First-principles data

formula, space group, case, theory, remark, result, expt.
COS, "R3m, No. 160", +2% biaxial strain in the (10-10) plane, r2SCAN+rVV10, -, "E_strained − E_unstrained 0.419 meV atom⁻¹; average in-plane normal stress (+ tensile, − compressive) 0.420 GPa", -
Ba2RuFeO6, "I4/mmm, No. 139", -, GGA-PBEsol, -, average DOS within approximately ±0.4 eV of the Fermi level 0.663 states/eV per atom; DOS spin polarization near EF 24.67 %; largest on-site spin moment 3.712 μB, -
MnFe5, Amm2, -, GGA-PBEsol, -, magnetic moment 0.02 Bohr magnetons per atom, -
LuNi5, P6/mmm, +3% uniaxial strain along [0001], GGA-PBEsol, -, volume 12.9 A^3/atom, unstrained LuNi5 (P6/mmm): volume = 13.39 Å³/atom (diffraction)
C4H10, P21/c, "-3.6% biaxial strain in the (001) plane, other dimensions held", LDA, -, calculated energy band gap 6.58 eV, -
ordered Mg0.4Zn0.4Cd0.2Se0.8Te0.2, "Cm, No. 8", Cm order with 47% unlike pairs, r²SCAN, -, calculated energy band gap 1.12 eV, -
YZrCo2, "P4/mmm, No. 123", -, r²SCAN, without LO-TO splitting, maximum zone-center phonon frequency (no LO-TO splitting) 226 1/cm, -
Zr3Ti3CoSeS, "P-6, No. 174", -, HISS+SOC, -, volume 16.4 A^3/atom, -
Zr2Ti3Ge4, P21/c, -, OFR2, -, average DOS within approximately ±0.4 eV of the Fermi level 0.619 states/eV per atom, -
Ba3Cu6SiGe2, C2/m, -, r²SCAN, -, volume 21.8 A^3/atom, -
C9H8BrNTe, "P-1, No. 2", -, HSE06+D3(BJ), -, electron band mass 1.68 m0, -
Ta3W6Mo2, "C2/m, No. 12", -, GGA-PBEsol, -, lowest optical phonon frequency at Γ (imaginary shown as negative) 62.50 1/cm, -